Computed values

We ran AM05 on ordered Sn0.5Ge0.5 (space group P6_3/mmc, #194) (remark: doubtful: it relaxed to a cell whose proportions differ from the given one's by over 8%) and found that its formation energy per atom is 0.17 eV/atom.
When MnFe2 (space group C2/m, #12) is calculated with DFT-PBEsol, the formation energy per atom is -0.01 eV/atom.
When Cd3HgTe2Se2 (space group Pm) is calculated with DFT-PBEsol, the formation energy per atom is -0.37 eV/atom.
We ran DFT-PBE on In4PAs3 (space group Amm2) and found that its formation energy per atom is -0.25 eV/atom.
We ran DFT-PBEsol on Pb2SnTiO6 (space group Imm2, #44) and found that its formation energy per atom is -1.95 eV/atom.
As measured, GeO2 (hexagonal, P3121) has a formation enthalpy of -551 kJ/mol (298 K). When β-quartz GeO2 (space group P6222) is calculated with DFT-PBE, the formation energy per atom is -1.56 eV/atom.
When Pt3NiGe2Si2 (space group Pm, #6) is calculated with DFT-PBEsol, the formation energy per atom is -0.58 eV/atom.
When Cs6CuZnCl10 (space group I-42m, #121) is calculated with PET-OMat-S (machine-learned potential), the formation energy per atom is -1.80 eV/atom.
We ran DFT (LDA) on PbTiO2Te (space group P4/mmm, #123) and found that its formation energy per atom is -1.47 eV/atom.
When Cu2In2S3Se (space group C2, #5) is calculated with PET-OMAD-S+D3(BJ) (machine-learned potential), the formation energy per atom is -0.50 eV/atom.
We ran DFT-PBE on Na2CdPb (space group F-43m, #216) and found that its formation energy per atom is -0.16 eV/atom.
We ran DFT-PBEsol on Ge7Sn5 (space group R3, #146) and found that its formation energy per atom is 0.05 eV/atom.
As measured, TiMn2 (P63/mmc) has a formation enthalpy of -87 kJ/mol (give or take 0.023, at 298 K, by drop calorimetry). We ran rVV10 on TiMn2 (space group P6_3/mmc, #194) (remark: doubtful: it includes the strain energy of another functional's geometry) and found that its formation energy per atom is -0.28 eV/atom.
When LaNi2ZnSi (space group I4mm, #107) is calculated with DFT-PBEsol, the formation energy per atom is -0.54 eV/atom.
We ran PET-MAD-S 1.6 (machine-learned potential) on AuBiPF (space group P3m1, #156) (remark: doubtful: it includes the strain energy of another functional's geometry) and found that its formation energy per atom is -0.50 eV/atom.
When SrNbO3 (space group P4/mbm, #127) is calculated with LAK (remark: doubtful: it includes the strain energy of another functional's geometry), the formation energy per atom is -3.02 eV/atom.
We ran PET-OMat-S (machine-learned potential) on RuNiAl3 (space group I4mm, #107) and found that its formation energy per atom is -0.62 eV/atom.
We ran PET-MAD-S 1.6 (machine-learned potential) on BAl3Sb4 (space group Pmm2, #25) and found that its formation energy per atom is 0.33 eV/atom.
We ran DFT-r2SCAN on ordered Ga1.5Al0.5O3 (space group R3, #146) (remark: doubtful: it includes the strain energy of another functional's geometry) and found that its formation energy per atom is -2.36 eV/atom.
We ran LAK on In2TeP (space group R-3m, #166) (remark: doubtful: it includes the strain energy of another functional's geometry) and found that its formation energy per atom is -0.21 eV/atom.
When CaNTe3 (space group R-3, #148) is calculated with PBE+D3(BJ), the formation energy per atom is -0.13 eV/atom.
When ScLuO3 (space group R32, #155) is calculated with MACE-MPA-0+D3(BJ) (machine-learned potential), the formation energy per atom is -3.83 eV/atom.
We ran DFT (LDA) on SrWO2Se (space group P4/mmm, #123) and found that its formation energy per atom is -1.90 eV/atom.
We ran DFT (LDA) on HfCoPtSi2 (space group Cmme) (remark: doubtful: it includes the strain energy of another functional's geometry) and found that its formation energy per atom is -0.81 eV/atom.